Computed values

Compound, Symmetry, System, experiment, Theory, Remark, Theoretical smallest direct gap [eV]
ordered Si0.5Ge0.5, "R-3m, no. 166", -, -, HSE03, -, 1.301
trigonal Se, P3221, -, smallest direct gap 1.95 eV (at an unstated temperature), r²SCAN+D3(BJ), -, 1.284
ordered Ba0.5Ca0.5TiO3, "Fm-3m, no. 225", -0.75% (111) biaxial strain, -, r2SCAN, -, 2.244
ordered Mg0.25Zn0.75O, "P3m1, no. 156", -2% [0001] uniaxial strain, "Mg0.25Zn0.75O (alloy, wurtzite, P63mc): band gap 3.8 eV (film, 300 K, optical absorption)", PBEsol, -, 1.144
BaTiO3, Amm2, -0.75% biaxial strain in the (010) plane, "unstrained BaTiO3 (tetragonal, P4mm): smallest direct gap 3.13 eV (single crystal, 298 K, from k^2 extrapolation, optical absorption edge)", GW (G0W0 from PBE), -, 3.893
Sn2GeC, "I212121, no. 24", -, -, MS2, doubtful: the gap is so narrow that the bands may be crossed or inverted, 0.087
HfO2, Pca21, -2.4% uniaxial strain along [010], unstrained HfO2 (phase not stated): smallest direct gap 5.9 eV, HSE06@PBE, -, 6.481
ordered Ge1.5Si1.5N4, "P-6, no. 174", +0.5% [0001] uniaxial strain, -, PBE, -, 3.252
AlBNAs, "P-6m2, no. 187", lattice fixed to that of GaBNAs, -, r²SCAN+D3(BJ), -, 0.874
Hg4SnGeSe8, C2, +3.6% uniaxial strain along [010], -, HSE06@PBE, -, 0.984
Ca3PbF8, "Cmmm, no. 65", "ε_biax = +3% in the (001) plane, all other strains zero", -, HSE06@PBE, -, 6.424
ordered PbS0.5Se0.25Te0.25, "R3m, no. 160", "ε_biax = -3% in the (0001) plane, all other strains zero", -, PBEsol, -, 0.363
ordered LiGa0.5Al0.5O2, "C2/m, no. 12", -, -, HSE06, -, 6.951
Bi2Te3, R-3m, -, smallest direct gap 0.18 eV, revPBE+D3(BJ), -, 0.286
Ba3ZrTi2O9, "Pmm2, no. 25", +2% [001] uniaxial strain, -, HSE06, -, 4.127
CuAu-ordered GaAs0.5P0.5, "P-4m2, no. 115", -, "GaAs0.5P0.5 (alloy, F-43m): smallest direct gap 2.04 eV (polycrystal, 1e+17 carriers per cm³, 300 K, electroreflectance)", GW (G0W0 from PBE), -, 1.359
Li2SbNbO6, "P4/m, no. 83", -, -, HSE06@PBE, -, 4.327
diantimony trisulfide, -, two-dimensional (2D) nanosheet, -, HSE06@PBE, -, 2.051
CdGeCl6, -, two-dimensional (2D) nanosheet, -, PBE+SOC, -, 2.717
indium monochloride, "Cmcm, no. 63", -, -, HSE06, -, 1.567
ordered ZrNCl0.5Br0.5, "Pmm2, no. 25", -0.8% (001) biaxial strain, -, r2SCAN, -, 2.336
ordered Hg0.5Zn0.5Ga2S4, "C2, no. 5", external pressure of 1.5 GPa, -, HSE06@PBE, -, 2.675
NaAlSi2O6 jadeite, -, -0.75% (001) biaxial strain, -, HSE06@PBE, -, 7.551
wurtzite InAs, P63mc, -, "InAs (wurtzite, P63mc): band gap 0.48 eV (nanostructure, 10 K, polarized photocurrent spectroscopy)", HSE06, -, 0.191